Crystal; Space group; Case; Theory; Remark; Result; observed
NbZrS2Te2; #10; nanosheet, 2-layer-thick film; rev-vdW-DF2; -; WF 4.98 eV; -
RuAg2; Fm-3m; -; PBEsol; -; net magnetic moment μ 0.63 Bohr magnetons per atom; -
SrSi2; P4332; (001) surface, 8.1 Å film; r2SCAN; -; "mean NN distance 2.596 Å; film thickness (nucleus to nucleus) 6.892 Å; separation of the closest pair of atoms 2.309 Å"; -
zinc-blende indium monophosphide; -; -; RPBE; -; mean atomic volume 27.1 A^3/atom; volume 25.41 Å³/atom (diffraction)
MoSSe; #186; nanosheet, 3-layer-thick film; PBE+D3(BJ); doubtful; conduction band minimum below the vacuum level 3.60 eV; -
Ga2AlNP2; #44; (100) surface, thickness t = 5.4 Å; HSE06@PBE; -; calculated band-gap energy 0.96 eV; -
Bi4O4Cl3Br; #38; nanosheet, 2-layer-thick film; HSE06; -; calculated band-gap energy 3.47 eV; -
MoGeSi; Fdd2; (010) surface, 4.4 Å film; r2SCAN; -; surface energy 1.76 J m⁻²; -
Nb3CN2; #182; -; SCAN; doubtful: it includes the strain energy of another functional's geometry; enthalpy of formation -1.09 eV/atom; -
BaNCSCl; #11; (010) surface, thickness t = 4.6 Å; PBEsol; -; surface energy 0.21 J m⁻²; -
KLaTi2O6; #38; phosphorus incorporated on the oxygen sublattice (PO) (site 1 of 3), 8.33% P substitution; B3LYP; -; "calculated largest energy gap near the Fermi level 0.424 eV; calculated energy of the lowest unoccupied state relative to the highest occupied state 0.000 eV"; -
YSc5In2N8; #160; sulfur incorporated on the nitrogen sublattice (SN) (site 7 of 8), 1/24 substitution; r²SCAN+D3(BJ)-ATM; doubtful: it includes the strain energy of another functional's geometry; energy of substitution 0.82 eV; -
stannic fluoride; #139; nanosheet, 2-layer-thick film; HSE06@PBE; -; conduction band minimum below the vacuum level 6.58 eV; -
MoSeTe; #164; -; HSE06@PBE; -; calculated band-gap energy 0.77 eV; -
Li2NbBiO6; #148; (11-20) surface, thickness t = 7.9 Å; PBE; -; surface energy 0.91 J m⁻²; -
Sc2GaAlO6; #146; neutral scandium-site vacancy (VSc) (site 2 of 2), relative to the pure elements, supercell of 40 atoms; MACE-MPA-0 (machine-learned potential); -; formation enthalpy 11.43 eV; -
InAl2P3; #156; (11-20) surface, thickness t = 6.0 Å; PBEsol+D3(BJ); -; calculated band-gap energy 0.55 eV; -
Pb3SiSn4; #8; -; PET-OMat-S (machine-learned potential); -; "Hill shear modulus 15.24 GPa; isotropic Young's modulus in the Voigt–Reuss–Hill (VRH) scheme 39.53 GPa; max. Γ phonon freq. (computed cell) 273.7 cm⁻¹; alloy formation enthalpy from the Cm parent compounds SiSn and PbSn 50.18 meV atom⁻¹"; -
WGeSi; #107; gallium incorporated on the silicon sublattice (GaSi), 1/9 substitution; PBE; -; density of states N(E) averaged over approximately E_F ± 0.4 eV 0.231 states/eV per atom; -
Hf2SnGeO8; #71; neutral oxygen-site vacancy (VO) (next to 1 Ge, 1 Hf and 1 Sn), relative to the pure elements, supercell of 36 atoms; PBEsol; -; formation enthalpy 4.31 eV; -
In4TeSeS2; P3m1; neutral Cu interstitial, under -1.5% of biaxial strain in the (0001) plane (on the ordered crystal's own axes), 32-atom cell; PBE+D3; -; calculated energy of the lowest unoccupied state relative to the highest occupied state 0.000 eV; -
RbKCl2; #123; (110) surface, thickness t = 6.3 Å; HSEsol; -; conduction band minimum below the vacuum level 0.98 eV; -
BaSrZrO4; #63; -; SevenNet-0 (machine-learned potential); doubtful: the cell and its end members may not have kept one structure; alloy formation enthalpy from the I4/mmm parent compounds Sr2ZrO4 and Ba2ZrO4 12.15 meV atom⁻¹; -
TiPtSi2; #26; (010) surface, thickness t = 14.0 Å; r2SCAN; -; density of states N(E) averaged over approximately E_F ± 0.2 eV 0.551 states/eV per atom; -